Calculated properties

According to PET-OMAD-S (machine-learned potential), CaPdSn₂ in Pnma, no. 62 has a lowest zone-centre optic mode frequency (negative when imaginary) of 46.40 cm^-1.
At the PET-OMat-S (machine-learned potential) level, half-Heusler TiCoAs in F4̄3m, no. 216 shows a lowest zone-centre optic mode frequency (negative when imaginary) of 243.0 cm^-1.
At the r2SCAN+D3(BJ) level, C₂₂H₁₄N₂ in P2₁/c, no. 14 (P = 1.5 GPa) shows a lowest zone-centre optic mode frequency (negative when imaginary) of 48.25 cm^-1.
According to MACE-MPA-0 (machine-learned potential), MgSc₂ZrO in P4/mmm, no. 123 has a lowest zone-centre optic mode frequency (negative when imaginary) of 150.8 cm^-1.
At the rVV10 level, NbW₂MoSe₈ in P3m1, no. 156 shows a lowest zone-centre optic mode frequency (negative when imaginary) of 14.80 cm^-1.
According to DFT-HSE06, TaAgCu₄ in F4̄3m, no. 216 has a lowest zone-centre optic mode frequency (negative when imaginary) of 89.05 cm^-1.
According to EAM (force field), Au3Cu7 in C2/m has a lowest zone-centre optic mode frequency (negative when imaginary) of 42.94 cm^-1.
At the PET-OMat-S (machine-learned potential) level, Pd₂AsTe₃ in P3̄m1, no. 164 shows a lowest zone-centre optic mode frequency (negative when imaginary) of 51.20 cm^-1.
According to PET-OMAD-S (machine-learned potential), YLuC₃N₆ in Cm, no. 8 has a lowest zone-centre optic mode frequency (negative when imaginary) of 90.14 cm^-1.
According to HSE12, Sc₃GeN in Pm3̄m, no. 221 has a lowest zone-centre optic mode frequency (negative when imaginary) of 141.5 cm^-1.
At the PET-OMat-S (machine-learned potential) level, Ti2TaCu in I4/mmm shows a lowest zone-centre optic mode frequency (negative when imaginary) of 108.3 cm^-1.
At the EAM (force field) level, Co₇Ag in Fmm2, no. 42 shows a lowest zone-centre optic mode frequency (negative when imaginary) of 99.47 cm^-1.
According to PET-OMat-S (machine-learned potential), Co₈Ge in I4/mmm, no. 139 has a lowest zone-centre optic mode frequency (negative when imaginary) of 143.3 cm^-1.
At the PET-OMat-S (machine-learned potential) level, Mg₄HfAg₅ in P4/mmm, no. 123 shows a lowest zone-centre optic mode frequency (negative when imaginary) of 43.85 cm^-1.
At the DFT-PBEsol level, In3S4 in C2/m shows a lowest zone-centre optic mode frequency (negative when imaginary) of 60.74 cm^-1.
According to DFT-PBEsol, Cu₅Ge in R32, no. 155 has a lowest zone-centre optic mode frequency (negative when imaginary) of 108.4 cm^-1.
According to PET-OMAD-S (machine-learned potential), GaBiV₂O₈ in P1̄, no. 2 has a lowest zone-centre optic mode frequency (negative when imaginary) of 57.86 cm^-1.
According to PET-OMat-S (machine-learned potential), Co₃Ga₂Sn₂ in R3̄m, no. 166 has a lowest zone-centre optic mode frequency (negative when imaginary) of 88.01 cm^-1.
According to DFT-HSE06, IrPtNiGa in P4/nmm, no. 129 (remark: doubtful: the result may have an error that comes from the set-up or the analysis) has a lowest zone-centre optic mode frequency (negative when imaginary) of -296.9 cm^-1.
At the DFT-PBEsol level, CaLaGaSi in Amm2, no. 38 shows a lowest zone-centre optic mode frequency (negative when imaginary) of 111.6 cm^-1.
At the DFT-PBEsol level, β-Li3PO4 in Pmn21 (-2% uniaxial strain along [100]) shows a lowest zone-centre optic mode frequency (negative when imaginary) of 152.9 cm^-1, a mean high-frequency relative permittivity of 2.579 and a zero-frequency electronic refractive index (directional average) of 1.606. Measurements on unstrained Li3PO4 (Pmn21) find a refractive index of 1.558 (at 589 nm, middle principal value, optical mineralogy).
At the PET-OMat-S (machine-learned potential) level, InGaAl₄N₂As₄ in C2/m, no. 12 shows a lowest zone-centre optic mode frequency (negative when imaginary) of -77.45 cm^-1.
According to MEAM (force field), VNi₇ in Fm3̄m, no. 225 has a lowest zone-centre optic mode frequency (negative when imaginary) of 144.9 cm^-1.
At the MACE-MPA-0 (machine-learned potential) level, BaMnS₂O₈ in R3̄, no. 148 shows a lowest zone-centre optic mode frequency (negative when imaginary) of 81.44 cm^-1.
At the SevenNet-0 (machine-learned potential) level, TiSn2TaO6 in Fm-3m shows a lowest zone-centre optic mode frequency (negative when imaginary) of -134.2 cm^-1.
According to PET-MAD-S 1.6 (machine-learned potential), MgCuS₂ in P3m1, no. 156 has a lowest zone-centre optic mode frequency (negative when imaginary) of 77.54 cm^-1.
At the DFT-PBEsol level, Ag₂HgSiS₄ in Pmn2₁, no. 31 shows a lowest zone-centre optic mode frequency (negative when imaginary) of 24.85 cm^-1, a strong-absorption edge at α = 10 × 10⁴ cm⁻¹ of 2.170 eV, a spectral reflectance at 589 nm of 28.29 %, a real part of the complex refractive index at 589 nm of 3.214, an imaginary refractive index (589 nm) of 0.410 and a real part of the complex refractive index at 193 nm of 2.031.
At the PET-OMAD-S+D3(BJ) (machine-learned potential) level, Cs₂HI in P4/mbm, no. 127 shows a lowest zone-centre optic mode frequency (negative when imaginary) of -45.75 cm^-1.
At the WC level, LuGaO₃ in Imma, no. 74 shows a lowest zone-centre optic mode frequency (negative when imaginary) of -105.6 cm^-1.
At the DFT-PBEsol level, NbAl₈ in I4/mmm, no. 139 shows a lowest zone-centre optic mode frequency (negative when imaginary) of 118.3 cm^-1.
At the DFT-HSE06 level, a nanosheet of PbFI shows a lowest zone-centre optic mode frequency (negative when imaginary) of 31.27 cm^-1.
At the DFT-PBEsol level, CsNa₂Bi in Fm3̄m, no. 225 shows a lowest zone-centre optic mode frequency (negative when imaginary) of 51.54 cm^-1.